We ran DD-RSH-CAM on triclinic C6H16Cu2N2O12 (space group P-1) and found that its calculated VBM–CBM gap is 1.49 eV.

We ran MACE-MPA-0 (machine-learned potential) on orthorhombic Ga2AlN2P (space group Imm2) and found that its θ_D from elastic constants is 469.6 K.

When CoCu2Al4 (space group C2/m) is calculated with EAM (force field) (remark: doubtful: it relaxed to a cell whose proportions differ from the given one's by over 8%), the average volume per atom is 14.6 Å^3/atom.

We ran r²SCAN+SOC on tetragonal Ti2FeCo (space group P4/mmm) (at the lattice parameters of Ti2FeIr) (remark: doubtful) and found that its calculated VBM–CBM gap is 0.00 eV.

We ran r²SCAN+SOC on hexagonal PuIr3B2 (space group P6/mmm) (under biaxial strain of +2.4% in the (0001) plane, other dimensions fixed) and found that its magnetization M is 0.85 μB per atom.

We ran GGA-PBEsol on monoclinic dibismuth tetroxide (space group C2/c) and found that its lowest zone-center optical phonon frequency (negative if imaginary) is 52.08 cm-1, its mean electronic dielectric constant ε_∞ is 7.512 and its mean long-wavelength refractive index is 2.741.

We ran r²SCAN on tetragonal Ag5GaAs (space group P4/mmm) and found that its mean density of states in a window of roughly ±0.2 eV centred on E_F is 0.309 states/eV per atom.

When orthorhombic LaGaAsBi (space group C2221) (under 1 GPa) is calculated with r²SCAN, the largest La–ligand distance in the first coordination shell is 3.488 angstrom and the volume change is -1.500 %.

When monoclinic neptunium disilicide (space group C2/c) (+4.5% (001) biaxial strain) is calculated with SCAN+rVV10, the magnetization M is 0.00 μB per atom.

We ran M06-SX on trigonal Sc2CI2 (space group P-3m1) and found that its calculated VBM–CBM gap is 0.89 eV.

When B2 MgLa (space group Pm-3m) is calculated with r²SCAN, the single-crystal elastic constant C44 is 37.16 GPa and the Poisson's ratio (Voigt–Reuss–Hill average) is 0.251.

We ran r²SCAN on SrMg2Pd (space group Cmcm) (on the lattice of SrMg2Cu) and found that its mean distance to the closest neighbouring atom is 2.864 angstrom and its Pd-site bond length averaged over the 9 nearest neighbours is 2.937 angstrom.

When monoclinic C6H8P2O4S (space group P21/m) is calculated with HSE06+D3, the calculated VBM–CBM gap is 2.03 eV.

We ran LDA on Pd2NiSn (space group P4/mmm) and found that its lowest zone-center optical phonon frequency (negative if imaginary) is 117.2 cm-1.

When double perovskite tricalcium tungstate (-1.2% [100] uniaxial strain) is calculated with MS2, the electron effective mass is 1.15 m0.

When orthorhombic titanium(II) chloride (space group Fmm2) (-0.5% (010) biaxial strain) is calculated with HSE06+D3 (remark: doubtful), the hole conductivity effective mass (directional harmonic mean) is 0.664 m0.

We ran PBEsol+DMFT on LaCo2Ga (space group P63/mmc) (on the lattice of LaPd2Ga) and found that its largest long-lived d-shell local moment in the paramagnetic state is 0.511 Bohr magnetons, its highest instantaneous on-site magnetic moment of the d electrons is 1.512 Bohr magnetons and its quasiparticle mass enhancement is 1.740.

We ran MACE-MPA-0 (machine-learned potential) on cubic TiFePtZn (space group F-43m) and found that its E_f is -0.47 eV per atom.

We ran PET-MAD-S 1.6 (machine-learned potential) on orthorhombic Pd2Pt6Ga (space group Imm2) (remark: without LO-TO splitting) and found that its highest-frequency Γ mode without LO–TO splitting is 204 cm-1.

When tetragonal AlPd2Cu (space group P4/mmm) is calculated with PET-MAD-S 1.6 (machine-learned potential), the average volume per atom is 13.7 Å^3/atom.

When Ir7Co (space group Fm-3m) is calculated with LDA (VWN), the mean density of states in a window of roughly ±0.2 eV centred on E_F is 1.202 states/eV per atom and the maximum atom-resolved spin moment is 0.000 Bohr magnetons.

When hexagonal zinc telluride (space group P63/mmc) is calculated with GGA-PBEsol, the E_f is -0.14 eV per atom. In experiments on ZnTe (F-43m), the formation enthalpy is -119 kJ/mol (at 298 K).

When orthorhombic C3H20N4O10 (space group Fmm2) (under 2 GPa) is calculated with HSE06+D3(BJ) (remark: doubtful), the hole conductivity effective mass (directional harmonic mean) is 4.802 m0.

We ran r²SCAN+rVV10 on monoclinic ZrPt3Ge2Si2 (space group Pm) and found that its E_f is -0.47 eV per atom.